Calculated properties

TiO2 (#137)
functional: SevenNet-0+D3(BJ) (machine-learned potential)
cell volume per atom: 10 Å^3/atom
lab value: TiO2 (P42/mnm): volume = 10.41 Å³/atom (diffraction)

SnZrCaPbO6 (#216)
functional: MACE-MPA-0 (machine-learned potential)
cell volume per atom: 14 Å^3/atom

HgZnSe2 (P3m1), P3m1 order with 12% unlike pairs
functional: GGA-PBEsol
formation energy per atom: -0.4 eV atom⁻¹

AlScYN3 (#44), uniaxial strain ε = -1.2% along [001]
functional: GGA-PBEsol
directional harmonic mean hole mass ⟨1/mh*⟩⁻¹: 0.410 m_0
strain-induced change in total energy: 2.004 meV per atom
uniaxial stress σ (positive in tension): -4.622 GPa

WP (#187), (0001) biaxial strain, ε = +3%
functional: GGA-PBEsol
cell volume per atom: 15 Å^3/atom
lab value: unstrained WP (Pnma): volume = 14.39 Å³/atom (diffraction)

farringtonite Mg3P2O8 (#14)
functional: HSE06@PBE
computed band gap: 6.9 eV

Ba2MnFeO6 (P4/mmm)
functional: MACE-MPA-0 (machine-learned potential)
bulk modulus: 117 GPa

SnHf2SiO8 (#119)
functional: r²SCAN
a-axis length: 6.703 Å
cell parameter along the c axis: 6.378 Å
mass per unit volume: 7.322 g/cm3
mean NN distance: 1.834 Å
shortest bond length from Sn to its first coordination sphere: 1.909 Å
longest Sn–neighbour distance in the first coordination sphere: 1.909 Å

FeVZnO4 (#63)
functional: PBE+U
maximum site-projected spin moment: 3.750 μ_B

NbTaAg2O6 (#146)
functional: LDA
directional harmonic mean hole mass ⟨1/mh*⟩⁻¹: 1.656 m_0

CdZnSi2O6 (R3), +1.5% biaxial strain in the (0001) plane
functional: GGA-PBEsol
remark: doubtful
directional harmonic mean hole mass ⟨1/mh*⟩⁻¹: 2.152 m_0

Sn2SSe3 (P-3m1), at 0.5 GPa
functional: r2SCAN+D3(BJ)
directional harmonic mean hole mass ⟨1/mh*⟩⁻¹: 0.629 m_0